HSE06 hybrid DFT predicts that Na2CoS2 (Ibam) has a volume per atom of 20.9 Å³/atom.
DFT (PBE) gives K2NaSb (P6/mmm) a volume per atom of 51.4 Å³/atom.
r2SCAN+U gives tetragonal MnF₄ (I4/mmm) a volume per atom of 11.5 Å³/atom.
HSE06 hybrid DFT gives monoclinic PbAc₂MnO₆ (P2₁/c) a volume per atom of 14.8 Å³/atom.
DFT (PBE) predicts that orthorhombic ScNiSb (Pnma) has a volume per atom of 18.4 Å³/atom.
DFT (PBE) gives hexagonal GdPtSi (P6₃/mmc) a volume per atom of 20.6 Å³/atom.
DFT (PBE) predicts that orthorhombic Y₃Pt₄In₄ (Immm) has a volume per atom of 22.1 Å³/atom.
PBE+U gives monoclinic NaCrCl₃ (Cc) a volume per atom of 24.1 Å³/atom.
r2SCAN meta-GGA predicts that antiperovskite Sc₃PbB has a volume per atom of 20.4 Å³/atom. When it is measured, the volume is 19.75 Å³/atom (diffraction).
r2SCAN meta-GGA predicts that Ta2Ni3Si (P63/mmc) has a volume per atom of 12.8 Å³/atom.
DFT (PBE) predicts that TiNb (Fd-3m) (no spin) has a volume per atom of 17.6 Å³/atom.
DFT (PBE) gives VFeSb (P-3m1) a volume per atom of 15.4 Å³/atom.
r2SCAN meta-GGA predicts that orthorhombic La₂Rh₅B₄ (Fmmm) has a volume per atom of 14.3 Å³/atom. Experimentally, La2Rh5B4 (Fmmm) has a volume of 14.17 Å³/atom (diffraction).
r2SCAN meta-GGA predicts that rhombohedral LiV₃O₆ (R3̄) has a volume per atom of 9.5 Å³/atom.
DFT (PBE) predicts that hexagonal Ta₅Ge₃B (P6₃/mcm) has a volume per atom of 15.4 Å³/atom.
r2SCAN meta-GGA predicts that tetragonal ordered Hg₀.₅Cd₀.₅S₂C₂N₂ (I4̄) has a volume per atom of 20.4 Å³/atom.
r2SCAN+U gives buetschliite-type K₂Mn(SeO₃)₂ a volume per atom of 15.4 Å³/atom. Experiment gives it a volume of 15.45 Å³/atom (diffraction).
r2SCAN+rVV10 predicts that hexagonal KAs₄O₆F (P6mm) has a volume per atom of 17.5 Å³/atom.
r2SCAN+rVV10 gives rhombohedral Na₃Au₃Sb₂ (R3̄m) a volume per atom of 24.5 Å³/atom.
r2SCAN meta-GGA predicts that tetragonal Ba₃TiTc₂O₉ (P4/mmm) has a volume per atom of 13.0 Å³/atom.
r2SCAN meta-GGA predicts that cubic KSbO₃ (Pm3̄m) has a volume per atom of 12.4 Å³/atom. Measurements on KSbO3 (R-3) find a volume of 15.11 Å³/atom (diffraction).
HSEsol predicts that monoclinic Ti₃Se₂S₂Cl₄ (P2/m) has a volume per atom of 23.2 Å³/atom.
r2SCAN meta-GGA gives tetragonal Ca₂CoNiSi₆ (P4mm) a volume per atom of 15.8 Å³/atom.
r2SCAN+U predicts that monoclinic YMnO₃ (P2₁/m) has a volume per atom of 11.2 Å³/atom. Experimentally, YMnO3 (P63cm) has a volume of 12.41 Å³/atom (293 K, diffraction).